Calculated properties

We ran PET-OMat-S (machine-learned potential) on Os4Al13 (No. 12) (ε_[100] = +1.5%, uniaxial) and found that its volume is 15.7 Å³/atom.

We ran GGA-PBEsol on lanthanum aluminate (No. 63) and found that its lattice constant a is 12.19 Å, its lattice constant b is 7.029 Å, its lattice constant c is 10.17 Å, its density is 4.893 g/cm³, its mean distance to the nearest neighbour is 1.877 Å and its shortest distance from Al to another atom is 1.743 Å. When LaAlO3 (rhombohedral perovskite, R-3c) is measured, the density is 6.51 g/cm³.

We ran GGA-PBEsol on wurtzite AlN (P63mc) (remark: without LO-TO splitting) and found that its highest zone-center phonon is 713 cm-1. Experimentally, AlN (F-43m) has a highest zone-centre phonon of 646 cm⁻¹ (film, infrared spectroscopic ellipsometry).

We ran GW (G₀W₀@PBE) on PbF2 (Fm-3m) (+3% biaxial strain in the (111) plane, other dimensions held) and found that its calculated smallest direct gap is 6.513 eV. As measured, unstrained PbF2 (cubic, Fm-3m) has a band gap of 5.0 eV.

We ran PBE+D3 on WZ gallium arsenide and found that its lowest optical phonon at the zone centre (negative if imaginary) is 52.93 cm⁻¹.

When CuBeO2 (No. 122) is calculated with MACE-MPA-0 (machine-learned potential), the bulk modulus is 150 GPa.

When Mn4Sc3LuSi4 (No. 6) is calculated with GGA-PBE, the largest spin moment on one atom is 2.640 μB.

We ran r²SCAN on CsCNS (No. 62) ((001) biaxial strain, ε = -0.5%) and found that its calculated band gap is 4.63 eV.

When NbLa3O7 (No. 63) (ε_[100] = +2.4%, uniaxial) is calculated with LDA (VWN), the hole mass (harmonic mean over directions) is 2.022 m_e.

We ran GGA-PBEsol on AlScSb2 (No. 156) (remark: doubtful) and found that its hole mass (harmonic mean over directions) is 0.383 m_e.

When ordered SrHf0.5Zr0.5O3 (No. 127) is calculated with GGA-PBE (remark: doubtful), the hole mass (harmonic mean over directions) is 2.507 m_e.

We ran TASK on ordered Ga0.25Al0.75N (No. 115) ((110) biaxial strain, ε = -3.6%) (remark: doubtful) and found that its hole mass (harmonic mean over directions) is 0.920 m_e.

We ran GFN1-xTB (tight binding) on In3As2P (No. 156) and found that its shear modulus (Hill average) is 16.56 GPa, its Young's modulus (Hill average) is 45.32 GPa, its elastic constant C11 is 83.14 GPa, its elastic constant C12 is 46.41 GPa, its elastic constant C13 is 41.90 GPa and its elastic constant C33 is 90.67 GPa.

We ran PBE+U on sodium bismuth titanate (No. 99) and found that its calculated band gap is 2.94 eV. Experimentally, Na0.5Bi0.5TiO3 (alloy, R3c) has an optical gap of 3.03 eV (ceramic, direct-gap Tauc plot, UV-visible Tauc plot).

We ran HSE06@PBE on PbHfBa2O6 (No. 123) ((001) biaxial strain, ε = +1.5%) and found that its calculated smallest direct gap is 2.179 eV.

When anatase titanium dioxide (ε_[001] = +2.4%, uniaxial) is calculated with GW (G₀W₀@PBE), the calculated smallest direct gap is 4.012 eV. When unstrained TiO2 (anatase, I41/amd) is measured, the smallest direct gap is 3.5 eV.

We ran GGA-PBEsol on AlGaO3 (No. 146) ((0001) biaxial strain, ε = +1%) and found that its hole mass (harmonic mean over directions) is 1.596 m_e, its energy relative to the unstrained cell is 2.748 meV/atom and its mean in-plane stress, positive in tension is 4.821 GPa.

When calcium thiogallate (No. 66) (ε_[100] = +1.5%, uniaxial) is calculated with GGA-PBEsol, the lattice constant a is 6.059 Å, the lattice constant b is 9.945 Å, the lattice constant c is 10.00 Å, the density is 3.392 g/cm³, the mean distance to the nearest neighbour is 2.375 Å and the shortest distance from Ca to its first shell of neighbours is 2.952 Å.

We ran LDA on a 2D sheet of Sn3HfS8 and found that its electron affinity is 6.00 eV.

We ran MACE-MPA-0 (machine-learned potential) on Hf3SiO8 (No. 25) and found that its volume is 10.9 Å³/atom.

We ran GGA-PBE on magnesium tin nitride (No. 156) and found that its volume is 14.4 Å³/atom.

We ran GGA-PBE on ordered Cd0.5Zn0.5O (No. 156) ((0001) biaxial strain, ε = +0.75%) and found that its energy relative to the unstrained cell is 0.628 meV/atom and its mean in-plane stress, positive in tension is 1.020 GPa.

We ran AM05 on In2SiGeO7 (No. 8) and found that its calculated smallest direct gap is 2.487 eV.

When CsCl-type ruthenium aluminide is calculated with PET-OMat-S (machine-learned potential), the formation energy is -0.63 eV/atom. Experimentally, it has a formation enthalpy of -120 kJ/mol.

We ran LDA on InAlSb2 (R3m) (at 8 GPa) and found that its volume is 27.3 Å³/atom.

When Al2Co4NbTi (No. 25) (ε_[001] = +2%, uniaxial) is calculated with GGA-PBEsol, the lattice constant a is 3.612 Å, the lattice constant b is 3.823 Å, the lattice constant c is 7.295 Å, the density is 7.097 g/cm³, the mean distance to the nearest neighbour is 2.485 Å and the shortest distance from Ti to its first shell of neighbours is 2.389 Å.

When InGa3Al2As6 (P3m1) is calculated with MACE-MPA-0 (machine-learned potential), the volume is 24.5 Å³/atom.

We ran MACE-MPA-0 (machine-learned potential) on ordered Cs0.5Rb0.5Br (No. 164) and found that its lowest optical phonon at the zone centre (negative if imaginary) is 41.79 cm⁻¹.

We ran AM05 on HfTaAlC (P-3m1) and found that its density of states within about 0.2 eV of the Fermi level is 0.307 states/eV per atom.

We ran rev-vdW-DF2 on NbMoW2S8 (No. 156) (at p = 4 GPa) and found that its density of states within about 0.4 eV of the Fermi level is 0.190 states/eV per atom.

We ran GGA-PBE on Sc2GaAlO6 (R3) and found that its density is 4.446 g/cm³, its mean distance to the nearest neighbour is 1.955 Å, its lattice constant a is 5.171 Å, its lattice constant c is 13.68 Å and its mean distance from the Ga site to its 3 nearest neighbours is 1.954 Å.

We ran PET-OMAD-S (machine-learned potential) on SnNi2Sc2 (No. 127) (ε_[001] = -1.5%, uniaxial) and found that its energy relative to the unstrained cell is 0.848 meV/atom and its uniaxial stress, positive in tension is -1.115 GPa.